Computed values

DFT (PBEsol) run on rhombohedral MnBi₂FeO₆ (space group R-3, no. 148) finished: volume per atom = 11.6 Å³ per atom
r2SCAN meta-GGA run on rhombohedral BiTiF₆ (space group R-3, no. 148), -0.75% uniaxial strain along [0001] finished: volume per atom = 15.5 Å³ per atom
r²SCAN+SOC run on Ag4SbBi (space group F-43m) finished: volume per atom = 21.3 Å³ per atom
r2SCAN meta-GGA run on monoclinic MgGa (space group C2/m, no. 12), +1.6% uniaxial strain along [001] (remark: doubtful: the cells may differ in a second way, such as a distortion that only some of them made, so their differences needn't come from the stated change) finished: volume per atom = 18.9 Å³ per atom; vs experiment: unstrained MgGa (I41/a): volume 19.16 Å³/atom (diffraction)
SevenNet-0 (machine-learned potential) run on rhombohedral CdRhBr₆ (space group R-3, no. 148) finished: lowest q = 0 optical phonon frequency ν_opt (minus sign if imaginary) = 38.51 cm^-1
HSE12s run on orthorhombic ordered In₀.₅Ga₀.₅Te₀.₇₅S₀.₂₅ (space group Cmmm, no. 65) (remark: doubtful: it includes the strain energy of another functional's geometry) finished: energy per atom referenced to the Fmm2 atomic arrangement = 1.655 meV per atom
DFT (PBEsol) run on wurtzite ZnSe (space group P63mc), -3% uniaxial strain along [11-20] finished: volume per atom = 22.1 Å³ per atom; vs experiment: unstrained ZnSe (P63mc): volume 22.39 Å³/atom (diffraction)
r²SCAN+D4 run on triclinic C₁₈H₄Cl₄As₄S₄ (space group P-1, no. 2), -3% uniaxial strain along [001] finished: ΔE vs. the undeformed cell = 1.238 meV per atom, uniaxial tensile stress (negative in compression) = -0.770 GPa